Calculated properties

PO2Cl (Pna21) | HSE06 | formation enthalpy: -1.65 eV atom⁻¹
Li$_{2}$CaSnGeTe$_{4}$ (Cm) | r²SCANh | magnetic moment: 0.00 μB per atom
copper molybdate (P2$_{1}$/c) | r²SCAN+U | atomic volume: 14.2 A^3/atom; vs expt.: CuMoO4 (P-1): volume 12.68 Å³/atom (diffraction)
Hf4Ni3CuSn4 (P-43m) | r2SCAN | magnetic moment: 0.00 μB per atom
strontium cyanamide (C2/m) | G0W0 with the Bethe-Salpeter equation (from r²SCAN) | lowest zero-momentum exciton energy E$_{X}$ (G0W0/BSE): 5.54 eV | calculated exciton binding energy E$_{b}$ accounted for in the optical band gap: 1.18 eV
intermetallic KBe$_{2}$Bi$_{2}$ (I4/mmm) | r2SCAN | atomic volume: 25.5 A^3/atom
AlSiHSe (P$\bar{3}$m1) | r²SCAN+rVV10 | atomic volume: 20.9 A^3/atom
Ac2O2(O2) (C2/m) | r2SCAN | K$_{0}$: 114 GPa
CsLaTe$_{2}$ (cesium lanthanum telluride) (R$\bar{3}$m) | r²SCAN+rVV10 | ρ: 5.10 g/cm³ | energy relative to competing phases: -110 meV atom⁻¹ | cohesive energy: 4.26 eV atom⁻¹
Mg$_{2}$ZnO$_{3}$ (magnesium zinc oxide) (P$\bar{3}$m1) | HSE06 | calculated band gap: 4.97 eV
Ti$_{3}$Mn$_{3}$GaGe$_{2}$ (titanium manganese gallium germanide) (P$\bar{6}$2m), (20$\bar{2}$1) surface plane | r2SCAN | E$_{surf}$: 1.84 J m⁻²
Rb$_{2}$LiSbF$_{6}$ (110) (Fm$\bar{3}$m) | r²SCAN+rVV10 | ionization energy: 6.26 eV
VCrMn$_{2}$Fe$_{2}$Ge$_{2}$ (R3m) | revTPSS | ρ: 8.68 g/cm³ | D(E$_{F}$): 0.64 per eV per atom
Zr$_{3}$Os$_{2}$AuSb$_{3}$ (zirconium osmium gold antimonide) (Imm2), gap: HSE06, wavelength: 365, period: 100, width: 30, height: 150 | PBEsol with the gap of HSE06, with independent particles | n$_{film}$(365 nm): 4.28 | imaginary part of the film's refractive index at 365 nm: 2.89
MnGaO$_{3}$ (manganese gallium oxide) (Pmma) | r2SCAN | magnetic moment: 0.00 μB per atom
intermetallic Nb$_{3}$W (010) (Cmmm) | r2SCAN | E$_{surf}$: 2.57 J m⁻²
AgThNSe (P4/nmm) | r2SCAN | atomic volume: 20.0 A^3/atom
Sc3Pt8In19 (P63/mmc) | r2SCAN | magnetic moment: 0.00 μB per atom
indium(I) bromide (Cmcm) | r2SCAN | calculated smallest direct band-gap energy E$_{g}$,dir: 1.63 eV; vs expt.: smallest direct gap 2.33 eV (2 K, polarised reflection)
Ba$_{4}$Ru$_{3}$O$_{15}$ (barium ruthenium oxide) (Cmc2$_{1}$) | r2SCAN | G: 13 GPa | Young modulus: 34 GPa
mitrofanovite Pt$_{3}$Te$_{4}$ | HSE06, intrinsic part, bands filled at 300 K | spin Hall conductivity (HSE06): 117 ħ/e S/cm | collinear spin Hall conductivity from HSE06 with spins parallel to the spin current: 109 ħ/e S/cm
Y2Ir3Ge5 (Ibam), gap: HSE06, wavelength: 193, period: 100, width: 30, height: 150 | Meep, on r²SCAN | extinction ratio of the wire grid at 193 nm: 26.0 dB | pass-axis transmittance of the wire grid at 193 nm: 31 %
Mo$_{2}$Se$_{3}$S (P$\bar{6}$m2), temperature: 300, mass of: Mo, mass: 183.8 | Boltzmann equation in r²SCAN+rVV10, with Mo's mass set to 183.8 | r2SCAN Boltzmann-transport lattice thermal conductivity κ$_{lat}$ at 300 K, averaged over x, y and z, with the mass of one element artificially changed: 35.26 W/mK | largest eigenvalue of κ$_{lat}$ (r2SCAN, phonon BTE, T = 300 K, one element's mass altered): 52.30 W/mK | r2SCAN BTE phonon thermal conductivity κ$_{ph}$ in the direction of poorest heat conduction at 300 K, with one element assigned a different mass: 1.18 W/mK | ratio of maximum to minimum directional lattice thermal conductivity at 300 K from the Boltzmann transport equation with r2SCAN and an altered atomic mass for one element: 44.20 | direction-averaged κ$_{L}$ at 300 K without isotope scattering (r2SCAN phonon BTE, modified atomic mass for one element): 47.54 W/mK | mean relative phonon linewidth at 300 K (BTE, r2SCAN, one element's mass changed): 0.23 %
Ta$_{2}$W$_{3}$Ge$_{2}$Si$_{8}$ (105) (I4/mmm) | r²SCAN+rVV10 | electron work function: 5.09 eV